DFT results

Task: estimate the rSCAN result for L12 PdPt3 (remark: doubtful: it includes the strain energy of another functional's geometry).
Answer: energy of formation -0.03 eV/atom

Task: estimate the MEAM (force field) result for wurtzite AlN ((0001) plane strained biaxially by +2%, remaining dimensions unchanged).
Answer: energy relative to the unstrained cell 13.06 meV/atom and mean in-plane stress, positive in tension 9.514 GPa

Task: estimate the rev-vdW-DF2 result for ScAgSe2 [P-3m1] (+0.75% biaxial strain in the (0001) plane).
Answer: volume 22.0 Å³/atom

Task: estimate the DFT-PBEsol result for B3PN2 [Imm2] (remark: doubtful).
Answer: hole mass (harmonic mean over directions) 0.319 m_e

Q: What does DFT-PBE give for ScGaN2 [R3m]?
A: The volume is 13.4 Å³/atom.

Q: What does DFT-PBE give for CsCl-type IrAl?
A: The volume is 13.7 Å³/atom.

Q: What does AM05 give for AgRu3 [I4/mmm]?
A: The volume is 13.9 Å³/atom.

Task: estimate the PBEsol+D3 result for GaAlN2 [P3m1] (ε_biax = +2% in the (11-20) plane).
Answer: calculated band gap 2.52 eV

Experiment gives Na (Im-3m) a shear modulus of 2.53 GPa, a Young's modulus of 6.8 GPa (bcc, 298 K), a C11 of 7 GPa (single crystal, 300 K) and a C12 of 6.3 GPa (single crystal, 298 K).
Task: estimate the DFT (LDA) result for bcc Na.
Answer: density of states within about 0.2 eV of the Fermi level 0.439 states/eV per atom, mean Fermi velocity 10.81 10⁵ m/s, shear modulus (Hill average) 3.10 GPa, Young's modulus (Hill average) 8.36 GPa, elastic constant C11 10.16 GPa and elastic constant C12 8.61 GPa

Q: What does PET-OMAD-S (machine-learned potential) give for L12 ZnPt3 (remark: without LO-TO splitting)?
A: The top optical phonon is 192 cm-1.

Q: What does DFT-PBEsol give for ScCuS2 [P3m1]?
A: The hole mass (harmonic mean over directions) is 0.399 m_e.

As measured, unstrained CdAs2O6 (P-31m) has a volume of 10.91 Å³/atom (293 K, diffraction).
Q: What does DFT-PBEsol give for CdAs2O6 [P-31m] (+0.75% uniaxial strain along [0001])?
A: The volume is 11.3 Å³/atom.